DFT-r2SCAN gives trigonal Rh2Al3 (P-3m1) a volume of 15.3 Å³ per atom.
DFT-PBE gives rhombohedral Be2BO2N (R3m) a volume of 6.6 Å³ per atom.
DFT-r2SCAN gives orthorhombic Mo3S4 (Amm2) a volume of 18.5 Å³ per atom. In the lab, Mo3S4 (R-3) shows a volume of 18.99 Å³/atom (diffraction).
DFT-r2SCAN predicts that CuNi2TeO6 (P1) has a volume of 10.5 Å³ per atom.
r2SCAN+rVV10 predicts that tetragonal LuThBi (I4/mmm) has a volume of 29.2 Å³ per atom.
DFT-r2SCAN predicts that orthorhombic LiC2N3 (Cmc21) has a volume of 6.2 Å³ per atom.
DFT-HSE06 predicts that ZnMn2O3 (P-3m1) has a volume of 10.5 Å³ per atom.
DFT-r2SCAN predicts that Lu3C4 (P4/mmm) (no spin) has a volume of 13.6 Å³ per atom.
r2SCAN+rVV10 gives terlinguaite (Hg2OCl) a volume of 20.3 Å³ per atom. As measured, it has a volume of 20.13 Å³/atom (diffraction).
DFT-r2SCAN predicts that tetragonal GaZrTe (P4/nmm) has a volume of 22.0 Å³ per atom.
DFT-r2SCAN gives orthorhombic Co2B (Fddd) a volume of 8.6 Å³ per atom. Experimentally, Co2B (I4/mcm) has a volume of 8.85 Å³/atom (diffraction).
DFT-PBE gives KLuOF2 (P4/mmm) a volume of 16.8 Å³ per atom.